crystal & symmetry & case & functional & volume per atom [Å3/atom] & experimental value \\
\hline
Zr3TiBi2P2 & P3m1, #156 & - & r2SCAN+SOC & 21.2 & - \\
MgAg2SnTe4 & I-4, #82 & uniaxial [100] strain of +2.4% & HSE & 33.9 & - \\
WMoCoAl & F-43m & - & HSE & 13.8 & - \\
InGaN2 & P3m1, #156 & at p = 1.5 GPa & GGA-PBEsol & 13.3 & - \\
Cu3VS4 & P-43m, #215 & - & optB88-vdW & 18.5 & volume = 19.59 Å³/atom (diffraction) \\
BaMgPd2 & R-3m, #166 & - & r²SCAN & 25.2 & - \\
Mg6SeTe5 & R3, #146 & (10-10) biaxial strain, ε = +2% & HSE & 33.1 & - \\
Mg2Cd4S3Se3 & P3m1, #156 & at p = 3 GPa & r2SCAN-L & 25.0 & - \\
TiWSi2C4 & P3m1 & - & HISS & 11.4 & - \\
Sc2Cu3Zn & P-3m1 & - & HISS+SOC & 15.9 & - \\
Ba2SrNb2O8 & R-3m & - & r²SCAN & 17.0 & - \\
Ba2LiAuAs2 & P-6m2, #187 & - & GGA-PBEsol & 26.3 & - \\
LuBiO3 & R-3, #148 & at p = 4 GPa & PET-OMAD-S (machine-learned potential) & 14.3 & - \\
Y3AuAl3Ge2 & P-62m, #189 & - & PET-MAD-S 1.6 (machine-learned potential) & 20.2 & - \\
Na3MoO3F3 & R3, #146 & (0001) biaxial strain, ε = -3% & GGA-PBEsol & 12.9 & unstrained Na3MoO3F3 (R3): volume = 13.31 Å³/atom (diffraction) \\
Mo2CuC & P63/mmc, #194 & - & r2SCAN+SOC & 12.8 & - \\